First-principles data

## W$_2$IrCu [Pmm2]
r2SCAN meta-GGA results
volume: 14 Å³/atom

## cuprite copper(I) oxide, +0.5% uniaxial strain along [001]
PET-OMat-S (machine-learned potential) results
volume: 13 Å³/atom
experiment: unstrained Cu2O (Pn-3m): volume = 12.97 Å³/atom (diffraction)

## vacancy-ordered double perovskite rubidium hexachlorotitanate
PET-OMAD-S (machine-learned potential) results
volume: 27 Å³/atom
experiment: volume = 27.13 Å³/atom (diffraction)

## α-titanium [P6$_3$/mmc], at 15 GPa
DFT-LDA results
volume: 15 Å³/atom
experiment: Ti (P63/mmc) at ambient pressure: volume = 17.64 Å³/atom (diffraction)

## α-diplatinum silicide, at 6 GPa
GGA-PBEsol results
volume: 15 Å³/atom
experiment: Pt2Si (I4/mmm) at ambient pressure: volume = 15.49 Å³/atom (diffraction)

## bcc potassium, at 2 GPa
DFT-LDA results
volume: 48 Å³/atom
experiment: K (Im-3m) at ambient pressure: volume = 75.62 Å³/atom (diffraction)

## PbSb2O6-type strontium metaantimonate
PET-OMAD-S (machine-learned potential) results
volume: 15 Å³/atom
experiment: volume = 14.35 Å³/atom (294 K, diffraction)

## ruthenium aluminide (RuAl) [P3m1]
r2SCAN meta-GGA results
volume: 14 Å³/atom
experiment: RuAl (Pm-3m): volume = 13.39 Å³/atom (diffraction)